First-principles data

Task: estimate the r²SCAN result for Cu2HgO (I41/amd).
Answer: O quadrupolar coupling constant C_Q (absolute value) 2.69 MHz and highest O NQR frequency 0.808 MHz

Q: What does r²SCAN give for hexagonal Mg4Zn3 (P6_3/m, no. 176)?
A: The interband ε_2 at 3 eV is 6.2 and the interband ε_2 at 5 eV is 1.0.

Q: What does r²SCAN give for monoclinic CeVOTe2 (C2/m, no. 12)?
A: The mean Ce Bader volume is 19.3 Å³, the mean V Bader volume is 11.9 Å³, the mean O Bader volume is 12.7 Å³ and the mean Te Bader volume is 34.6 Å³.

Task: estimate the r²SCAN result for BiCm3Ru4O14 (C2).
Answer: magnitude of the Cm spin magnetic moment with spin-orbit coupling 6.07 Bohr magnetons and magnitude of the spin contribution to the ruthenium magnetic moment in the presence of SOC 1.11 Bohr magnetons

Q: What does r²SCAN give for tetragonal Ni2RhGa3 (P4/mmm, no. 123)?
A: The interband ε_2 at 3 eV is 11 and the interband ε_2 at 5 eV is 9.8.

Task: estimate the r²SCAN result for orthorhombic Zn2PdO4 (Imma, no. 74).
Answer: bulk modulus K 169 GPa

Q: What does r²SCAN give for elpasolite Cs2NaLaF6?
A: The electron effective mass m_n* (density of states) is 19 m0, the conduction-band effective DOS at 300 K is 2.1e+21 cm⁻³, the gap to the next-higher conduction band is 0.00 eV, the hole effective mass is 21 m0, the m_dh* is 42 m0 and the 300 K effective density of valence-band states N_V is 6.8e+21 cm⁻³.

Task: estimate the r²SCAN result for monoclinic Sc4CTe2Se (P2/m, no. 10).
Answer: C11 156 GPa, C12 40.5 GPa, C13 50.8 GPa, C22 169 GPa, C23 53.5 GPa and C33 163 GPa

Q: What does r²SCAN give for tetragonal V3Fe (P4/mmm, no. 123)?
A: The plasma frequency ω_p is 5.13 eV, the Fermi-surface rms average of v_F is 4.34 ×10⁵ m/s, the electrical resistivity times electron MFP is 9.18 ×10⁻¹⁶ Ω m², the plasma frequency along the direction where it is lowest is 4.79 eV, the largest principal value of ω_p is 5.76 eV and the resistivity × MFP along the best axis is 7.26 ×10⁻¹⁶ Ω m².

Task: estimate the r²SCAN result for Na5Tb4Si4O16F (I-4).
Answer: number of electrons in occupied 2p states per F atom 5.6 and VBM-referenced center of mass of the occupied F 2p partial DOS -3.27 eV

Q: What does HSE06 give for tetragonal strontium zincate (I-42d, no. 122)?
A: The calculated E_gap is 3.6 eV.
As measured, SrZnO2 (Pnma) has a band gap of 3.95 eV (nanostructure, optical absorption edge).

Q: What does r²SCAN give for triclinic La2B4O9 (P-1, no. 2)?
A: The hole effective mass at 5° from [10−1] is 4.8 m0, the effective mass of holes at 12° to the ac-plane normal is 11 m0 and the hole effective mass at 15° from [101] is 20 m0.

Task: estimate the r²SCAN result for monoclinic Li3Ag2NpS6 (C2/m, no. 12).
Answer: band center ε_3p − E_F of occupied S states -2.76 eV

Task: estimate the HSE06 result for CaAgSeBr (R-3m).
Answer: calculated E_gap 2.6 eV

Task: estimate the r²SCAN result for monoclinic Sc6NS2 (P2_1/c, no. 14).
Answer: DOS at the Fermi level 0.75 per eV per atom

Q: What does r²SCAN give for SrIr6SiAs3 (P-6m2)?
A: The N(E_F) with SOC is 0.39 per eV per atom.